Simulation summary

According to GFN1-xTB (tight binding), B6N3As2P (P31m) has an electron effective mass of 0.56 m_0.

Experimentally, undoped ZnGeP2 (chalcopyrite, I-42d) has a band gap of 2.2 eV (298 K). According to BLYP, a neutral Ge-on-P antisite (GeP) in chalcopyrite ZnGeP2 (40-atom cell) has a calculated largest spacing between adjacent energy levels near the Fermi level of 1.046 eV and a calculated energy gap between occupied and unoccupied states of 0.000 eV.

Experimentally, bulk Sb2SeTe2 (alloy, R-3m) has a band gap of 0.38 eV (4.2 K, infrared transmission). At the HSE06@PBE level, a sheet of Sb2SeTe2 (R3m) (2 layers) shows a calculated min. direct gap of 0.638 eV.

At the PBE+D3(BJ) level, Cd2PCl (P3m1) shows a lattice constant a of 4.316 Å and a c-axis length of 6.850 Å.

In experiments on GaTe (C2/m), the ionisation energy is 4.95 eV. According to r2SCAN+D4, a sheet of epsilon-GaTe (P-6m2) (3 layers) has an ionization potential (IP) of 4.87 eV.

At the PBEsol level, luzonite-type In0.25Ga0.75N shows a mixing enthalpy with respect to F-43m InN and F-43m GaN of 41.77 meV/atom.

At the PBE level, Zn3GeO4(11-20) surface (R3m) (6.8 Å film) shows an ionization potential (IP) of 5.28 eV.

At the MACE-MPA-0 (machine-learned potential) level, Sn2ZrHfO8 (Pmm2) shows a ΔEf of -2.54 eV atom⁻¹.

At the TPSS level, antifluorite K2S(111) surface (17.0 Å film) shows an ionization potential (IP) of 3.17 eV.

According to AM05, a sheet of Ga2SeS has an ionization potential (IP) of 5.37 eV.

According to LDA, FeMn(110) surface (Pm-3m) (5.9 Å film) (remark: doubtful: it includes the strain energy of another functional's geometry) has an E_surf of 3.35 J m-2.

According to PBE, a slab model of the (110) surface of Pd (about 8 Å thick, with Pt for the outermost Pd) has an electronic density of states near the Fermi level (within about 0.2 eV) of 2.316 states/eV per atom.